| formula | space group | system | theory | remark | result | experiment |
|---|---|---|---|---|---|---|
| NbCo3Ni2 | P4/mmm | - | DFT-PBEsol | - | magnetic moment per atom 0.89 μB/atom | - |
| W$_{2}$TaSe$_{6}$ | Cm | on the lattice of W2VSe6 | r2SCAN+D3(BJ) | - | average nearest-neighbor distance 2.530 Å; average distance from the Ta site to its 6 nearest neighbors 2.560 Å | - |
| Y$_{2}$Mn$_{2}$Ga$_{2}$B | C2/m | +0.5% biaxial strain in the (100) plane | DFT-r2SCAN | - | longest Ga–X distance (X = first-shell neighbor) 2.586 Å; lattice strain perpendicular to the (100) planes -0.337 % | - |
| ZnSiO3 | R32 | -1% biaxial strain in the (0001) plane | HSE06@PBE | - | calculated energy gap 5.43 eV | - |
| MnIrCoPb | F$\bar{4}$3m | - | DFT-r2SCAN | - | ρ 13.75 g cm⁻³; average nearest-neighbor distance 2.720 Å; a-axis length 6.283 Å; average distance from the Pb site to its 8 nearest neighbors 2.720 Å | - |
| Ba$_{3}$Ga$_{4}$Ge$_{2}$ | C2/m | - | SevenNet-l3i5 (machine-learned potential) | without LO-TO splitting | ω$_{max}$(Γ) 182 1/cm | - |
| Sc$_{2}$SbTe | R$\bar{3}$m | - | DFT (LDA) | - | formation energy from the elements -1.16 eV/atom | - |
| MgCoNi$_{2}$B | P4/mmm | - | DFT-r2SCAN | - | B$_{0}$ 173 GPa | - |
| KReF$_{6}$ | Fm$\bar{3}$m | +1% uniaxial strain along [110] | DFT-PBEsol | - | ρ 3.072 g cm⁻³; average nearest-neighbor distance 1.981 Å; shortest F–neighbor distance in the first coordination shell 1.890 Å; longest F–X distance (X = first-shell neighbor) 1.890 Å; average transverse strain -0.450 % | - |
| Au$_{3}$AgIn$_{3}$Sb$_{2}$ | C222$_{1}$ | - | DFT (LDA) | - | calculated energy gap 0.00 eV | - |
| FeAuBi4 | P2/m | on the lattice of FeAuSb4 | DFT-r2SCAN | - | electronic density of states near the Fermi level (within about 0.2 eV) 0.416 states/eV per atom | - |
| Co6NiGe4 | P3m1 | - | vdW-DF2 | doubtful: it includes the strain energy of another functional's geometry | formation energy from the elements 0.27 eV/atom | - |
| CuNi5Zn2 | I4/mmm | - | MACE-MPA-0 (machine-learned potential) | - | c$_{44}$ 107.6 GPa; isotropic Poisson ratio (VRH) 0.317; longitudinal wave speed c$_{L}$ in a polycrystal 5.261 km s⁻¹; speed of sound (shear waves, polycrystal) 2.726 km s⁻¹; Debye temperature from elastic constants 401.3 K | - |
| Co$_{5}$Al$_{4}$Si | P4/mmm | - | DFT-r2SCAN | without LO-TO splitting | ω$_{max}$(Γ) 420 1/cm | - |
| LaNiO$_{4}$ | P$\bar{1}$ | - | optB88-vdW | - | electronic density of states near the Fermi level (within about 0.2 eV) 0.569 states/eV per atom; spin polarization ratio near the Fermi energy -69.87 %; largest local spin magnetic moment μ$_{spin}$ 0.475 μ_B | - |
| HfTiAu2 | C2/m | +2.4% uniaxial strain along [100] | HISS | - | calculated energy gap 0.00 eV | - |
| Heusler Co$_{2}$MnGa | - | - | optB88-vdW+SOC | - | magnetic moment per atom 1.01 μB/atom | saturation moment per atom 1 μB (L21 full Heusler, single crystal, SQUID magnetometry) |
| TaPt | Pm-3m | - | DFT-PBEsol | doubtful: two programs disagree under PBEsol | index of refraction at 193 nm 1.931; k (193 nm) 2.885 | - |
| Sc$_{6}$Se$_{5}$ | C2/m | - | PET-MAD-S 1.6 (machine-learned potential) | - | VRH shear modulus G 48.97 GPa; isotropic Young's modulus in the Voigt–Reuss–Hill (VRH) scheme 122.6 GPa; isotropic Poisson ratio (VRH) 0.251; longitudinal wave speed c$_{L}$ in a polycrystal 5.569 km s⁻¹; speed of sound (shear waves, polycrystal) 3.209 km s⁻¹; Debye temperature from elastic constants 383.9 K | - |
| La2NiAl4Si2 | I4/mmm | - | DFT-PBEsol | - | electronic density of states near the Fermi level (within about 0.2 eV) 0.576 states/eV per atom | - |
| AlGeNO2 | Imma | - | r2SCAN+rVV10 | - | calculated energy gap 0.00 eV | - |
| B1 CsH | - | - | r2SCAN+rVV10 | - | isotropic Poisson ratio (VRH) 0.237; longitudinal wave speed c$_{L}$ in a polycrystal 2.364 km s⁻¹; speed of sound (shear waves, polycrystal) 1.389 km s⁻¹; Debye temperature from elastic constants 145.4 K | - |
| ScY$_{2}$AlGaN$_{5}$ | Cm | - | PET-OMat-S (machine-learned potential) | - | atomic volume 14.2 Å3/atom | - |
| BaAg$_{2}$AlTe$_{4}$ | I$\bar{4}$2m | - | PET-MAD-S 1.6 (machine-learned potential) | without LO-TO splitting | ω$_{max}$(Γ) 304 1/cm | - |